DFT results

We ran DFT (PBE) on CdZn5O6 [P3m1] (remark: doubtful: the gap is so narrow that the bands may be inverted) and found that its hole effective mass m_h* harmonically averaged over directions is 0.305 m0.
We ran DFT (PBEsol) on Ag2PbSnTe4 [#82] (-0.8% equibiaxial strain in (001)) and found that its ΔE vs. the undeformed cell is 0.388 meV/atom and its direction-averaged in-plane stress σ_ip (positive for tension) is -0.215 GPa.
When ordered SnS0.25Se0.5Te0.25 [#6] is calculated with r²SCAN+rVV10, the mean distance between the Sn site and its first-shell neighbors is 2.760 angstrom.
When Co3CdN [#221] is calculated with DFT (r2SCAN), the ΔE_f is 0.03 eV atom⁻¹.
When NaCl-type LaAs (biaxially strained by -3% in the (001) plane, cell otherwise fixed) is calculated with DFT (PBEsol) (remark: doubtful), the DOS within ~0.2 eV of E_F is 0.134 states/eV per atom.
When ThReB4 [#65] (+2% equibiaxial strain in (001)) is calculated with MACE-MPA-0 (machine-learned potential), the volume per atom is 11.5 Å^3/atom.
We ran DFT (PBEsol) on Sn2Zn3O5 [#44] and found that its ΔE_f is -1.38 eV atom⁻¹.
When Au3Ag3Sb2 [#187] is calculated with DFT (PBEsol), the ΔE_f is 0.01 eV atom⁻¹.
We ran rev-vdW-DF2 on AlB2N3 [#8] and found that its hole effective mass m_h* harmonically averaged over directions is 1.093 m0.
When ordered AlP0.4As0.6 [#160] is calculated with PET-MAD-S 1.6 (machine-learned potential), the volume per atom is 21.9 Å^3/atom.
As measured, K3Bi (P63/mmc) has a volume of 45.17 Å³/atom (diffraction). We ran PET-OMAD-S (machine-learned potential) on hexagonal K3Bi [#194] and found that its volume per atom is 44.0 Å^3/atom.
When anti-CdI2-type Ti2O (at 2 gigapascals) is calculated with DFT (PBEsol), the DOS within ~0.2 eV of E_F is 0.359 states/eV per atom, the average Fermi velocity is 3.683 10⁵ m/s, the directionally averaged bare plasma frequency is 3.647 eV, the Drude ħω_p (ab-plane component) is 2.986 eV, the bare c-axis plasma frequency ω_p,c is 4.698 eV and the bulk resistivity × MFP, directional mean is 16.20 10⁻¹⁶ Ω m².
When Tl (Im-3m) is measured, the volume is 29.25 Å³/atom (diffraction). We ran vdW-DF-cx on body-centered cubic Tl and found that its volume per atom is 28.6 Å^3/atom.
When ordered WS0.25Se1.75 [#156] is calculated with PBE0@PBE, the calculated E_gap is 1.93 eV.
When HfZrCN [P21/m] (+1.12% shear strain between [100] and [010]) is calculated with DFT (PBEsol), the DOS within ~0.2 eV of E_F is 0.255 states/eV per atom, the ΔE vs. the undeformed cell is 0.881 meV/atom and the stress in shear is 2.096 GPa.
When CdHg3Zn2Te6 [P3m1] is calculated with DFT (r2SCAN) (remark: doubtful: the gap is so narrow that the bands may be inverted), the m_e* is 0.03 m0.
We ran PET-MAD-S 1.6 (machine-learned potential) on AlH2F [P4/mmm] and found that its lowest zone-center optical phonon frequency (negative if imaginary) is 246.1 cm^-1.
We ran PW91 on PdNi3GeSi3 [#6] (remark: doubtful: it includes the strain energy of another functional's geometry) and found that its ΔE_f is -0.41 eV atom⁻¹.
When LaFePS [#129] is calculated with MACE-MPA-0 (machine-learned potential) (remark: without LO-TO splitting), the ω_max(Γ) is 353 cm^-1.
In experiments on Bi2Se3 (R-3m), the band gap is 0.27 eV (tetradymite, 298 K). When rhombohedral Bi2Se3 is calculated with GW (G0W0 from PBEsol), the calculated smallest valence-to-conduction band gap at the same k-point is 0.407 eV.
We ran DFT (PBEsol) on MnTi2O4 spinel and found that its volume per atom is 10.8 Å^3/atom.
We ran DFT (PBE) on YLuO3 [#156] (-3% equibiaxial strain in (0001)) and found that its hole effective mass m_h* harmonically averaged over directions is 0.901 m0, its ΔE vs. the undeformed cell is 23.22 meV/atom and its direction-averaged in-plane stress σ_ip (positive for tension) is -9.285 GPa.
We ran SevenNet-0+D3(BJ) (machine-learned potential) on Sc3AlN4 [P-43m] (+0.75% uniaxial strain along [110]) and found that its lowest zone-center optical phonon frequency (negative if imaginary) is 211.4 cm^-1.
When ordered Ba0.5Sr0.5Sb2O6 [#10] (+1.5% axial strain in the [100] direction) is calculated with DFT (PBEsol), the lattice parameter a is 5.403 angstrom, the b-axis lattice constant is 9.163 angstrom, the unit cell dimension c is 5.570 angstrom, the density is 5.443 g cm⁻³, the mean nearest-neighbour distance is 2.076 angstrom and the shortest bond length from Sb to its first coordination sphere is 1.997 angstrom.
When RbNaHI [#99] is calculated with revPBE (remark: doubtful), the hole effective mass m_h* harmonically averaged over directions is 2.390 m0.
We ran DFT (PBEsol) on InBr [#63] (lattice parameters set to InI values) (remark: without LO-TO splitting) and found that its ω_max(Γ) is 91 cm^-1.
We ran DFT (LDA) on AlI3O9 [#173] and found that its calculated smallest valence-to-conduction band gap at the same k-point is 2.101 eV.
When ordered Mg0.5Zn0.5O [#31] is calculated with mBJ (remark: doubtful), the hole effective mass m_h* harmonically averaged over directions is 1.329 m0.
Experimentally, SnO2 (phase not stated) has a density of 6950 kg/m³ (tetragonal). We ran DFT (r2SCAN) on SnO2 [#180] and found that its density is 3.670 g cm⁻³, its mean nearest-neighbour distance is 1.925 angstrom, its lattice parameter a is 5.990 angstrom, its unit cell dimension c is 6.584 angstrom and its mean distance d_avg of the 4 nearest atoms from the Sn site is 1.925 angstrom.
We ran DFT (PBE) on Ni2PBr [#187] and found that its DOS within ~0.2 eV of E_F is 0.925 states/eV per atom and its average Fermi velocity is 2.569 10⁵ m/s.
We ran SevenNet-l3i5 (machine-learned potential) on HfSi5C5Sn [#156] and found that its ΔE_f is 0.14 eV atom⁻¹.
When LiTaO3 (R3c) is measured, the volume is 10.57 Å³/atom (293 K, diffraction). We ran DFT (r2SCAN) on LiNbO3-type LiTaO3 and found that its volume per atom is 10.5 Å^3/atom.